Computed values

Compound, Space group, Functional, Remark, Cell volume per atom [Å3/atom], experiment
TiSnSe4, "P2/c, #13", LDA, -, 22.7, -
CrCo3, "Pm-3m, #221", PET-OMat-S (machine-learned potential), -, 10.7, -
ZnAlSbTe, "Cm, #8", PET-OMat-S+D3(BJ) (machine-learned potential), -, 28.7, -
Mn2HfWO8, Cmmm, r2SCAN, not the ground state, 11.4, -
Cd3Sn2PbAs3Sb3, "Cm, #8", r2SCAN, -, 32.1, -
InGaAlTe3, "Cm, #8", SevenNet-l3i5+D3(BJ) (machine-learned potential), -, 31.2, -
La2Rh2Au, "Cmmm, #65", r2SCAN, -, 23.2, -
Mg8Rh2Au, C2/m, r2SCAN, -, 18.0, -
Ce3UB3C5, "Pmm2, #25", SevenNet-0 (machine-learned potential), -, 12.7, -
NaCuP6O16, "C2/m, #12", N12, -, 12.3, -
Rh3CoGa4, P4/mmm, r2SCAN, -, 13.1, -
Mg2Al2S5, C2/m, rev-vdW-DF2, -, 19.9, -
ordered BeGe0.5Si0.5As2, "I-4, #82", r2SCAN, -, 19.4, -
Pt5In2, Cccm, PET-MAD-S 1.6 (machine-learned potential), -, 17.1, -
ZnPb3Si2, "Pn-3m, #224", WC, -, 26.1, -
LuZnPO, C2/m, r2SCAN, -, 15.8, -
W2Mo2NbCrC6, "Cm, #8", r2SCAN, -, 10.3, -
ordered AgTe0.5S1.5, "Cc, #9", HSE06, -, 24.3, volume = 22.90 Å³/atom (diffraction)
AuGa, "Pnma, #62", r2SCAN, -, 17.7, volume = 17.14 Å³/atom (diffraction)
CaCuAs, "P-6m2, #187", r2SCAN, -, 20.1, -
Al2CO (aluminum monoxycarbide), "I-42d, #122", GAM, -, 11.4, -
Co2AgCu2Al5, "Cm, #8", r2SCAN, -, 13.7, -
Ca4Ir, "I41/amd, #141", r2SCAN, -, 33.6, -
TaAu4, I4/m, BLYP, -, 18.9, -